Computed values

TM run on Mg2Au2AsSb in P3m1 finished: computed band gap = 0.0 eV
PET-MAD-S 1.6 (machine-learned potential) run on Ga7PAs4Sb2 in R3m, lattice parameters set to In7PAs4Sb2 values finished: elastic constant C44 = 27.44 GPa, Poisson's ratio (Hill average) = 0.073, longitudinal speed of sound in a polycrystal = 3.811 km/s, transverse speed of sound in a polycrystal = 2.587 km/s, elastic Debye temperature = 271.0 K
r2SCAN run on CsMg4PAs2 in P4/mmm (remark: doubtful) finished: mean electron mass = 0.36 m_e
AM05+SOC run on gamma′-tetracobalt nitride, under uniaxial strain of -2% in the [001] direction finished: computed band gap = 0.0 eV
r2SCAN run on Ge3SiC4 in Pm finished: energy of formation = 0.8 eV/atom
PBEsol run on BaCdO2 in P4/mmm finished: elastic Debye temperature = 311.3 K
PBEsol run on Ba2AuCuAs2 in P-6m2, at 6 GPa finished: volume = 23 Å³/atom
PET-OMat-S (machine-learned potential) run on Co3Zn2Ge in P-3m1 finished: lowest optical phonon at the zone centre (negative if imaginary) = 141.0 cm⁻¹
LDA run on chalcopyrite magnesium germanium phosphide finished: volume = 21 Å³/atom
PBEsol run on YCr2Si2 in I4/mmm finished: density of states within about 0.2 eV of the Fermi level = 0.436 states/eV per atom, largest spin moment on one atom = 1.744 μB
PET-OMat-S (machine-learned potential) run on CoFe in C2/m, -1.5% (001) biaxial strain finished: energy relative to the unstrained cell = 8.089 meV/atom, mean in-plane stress, positive in tension = -8.412 GPa
SevenNet-l3i5 (machine-learned potential) run on BaCaHf2O6 in Amm2 finished: lowest optical phonon at the zone centre (negative if imaginary) = -80.90 cm⁻¹
HSE12s run on PtTa2Te6 in C2/m, at a pressure of 2 GPa finished: computed band gap = 0.0 eV
PBEsol run on ZrV2Te4 in C2/m finished: net moment = 0.0 μB/atom
PBEsol run on Ga6Al2P5Sb3 in R3m, -1.6% (11-20) biaxial strain finished: volume = 23 Å³/atom
PBEsol+U+D3(BJ) run on elpasolite cesium sodium scandium chloride (remark: doubtful) finished: mean electron mass = 2.16 m_e
HSE06 run on BeZn3Se2Te2 in Pmm2 finished: computed smallest direct gap = 2.344 eV, median energy of the optical transitions = 5.960 eV
TASK run on Cs2LiIrO6 in Fm-3m (remark: doubtful) finished: hole mass (harmonic mean over directions) = 7.455 m_e
PBEsol+U run on CeSc2In3 in P4/mmm finished: computed band gap = 0.0 eV
vdW-DF run on CoPd in Pmma, +1.5% (001) biaxial strain finished: net moment = 1.1 μB/atom; vs measured: unstrained CoPd (alloy, Fm-3m): saturation moment per atom = 1.165 μB (magnetic induction)
optB86b-vdW run on ZrAuIn in P-42m (remark: doubtful: it includes the strain energy of another functional's geometry) finished: energy of formation = -0.3 eV/atom
HSE06 run on YScZr6Cu4 in I4mm finished: density of states within about 0.4 eV of the Fermi level = 0.683 states/eV per atom
r2SCAN run on ZrNi8 in I4/mmm, non-spin-polarized finished: density of states within about 0.4 eV of the Fermi level = 1.490 states/eV per atom, energy relative to the ferromagnetic start = 26.85 meV per Ni atom
PET-OMat-S (machine-learned potential) run on Cr3Co in Pm-3n finished: bulk modulus = 223 GPa
PBEsol run on AgZnPS2O2 in C2 finished: energy of formation = -1.0 eV/atom
PBEsol run on hexagonal close-packed magnesium metal, +3% (0001) biaxial strain (remark: doubtful: the k-mesh, or the interpolation on it, may be too coarse) finished: lowest optical phonon at the zone centre (negative if imaginary) = 130.2 cm⁻¹
MACE-MPA-0 (machine-learned potential) run on YZrSbO6 in P-31m finished: bulk modulus = 113 GPa
MS-PBEl run on ScRuZn5 in P4/mmm, +2.4% (001) biaxial strain, out-of-plane dimension fixed finished: density of states within about 0.2 eV of the Fermi level = 0.610 states/eV per atom
MS0 run on LiNi5 in R32 finished: density of states within about 0.2 eV of the Fermi level = 0.634 states/eV per atom, spin polarisation near the Fermi level = -52.85 %, largest spin moment on one atom = 0.798 μB
PET-OMAD-S (machine-learned potential) run on Hf3TaBi2As2 in P3m1, on the lattice of Hf3ZrBi2As2 finished: elastic constant C44 = 87.33 GPa, Poisson's ratio (Hill average) = 0.307, longitudinal speed of sound in a polycrystal = 3.682 km/s, transverse speed of sound in a polycrystal = 1.943 km/s, elastic Debye temperature = 230.7 K
r2SCAN run on Ti6InSn in Pm-3 finished: volume = 18 Å³/atom
r2SCAN run on Rb2FeSe2O6 in R-3m finished: largest spin moment on one atom = 3.599 μB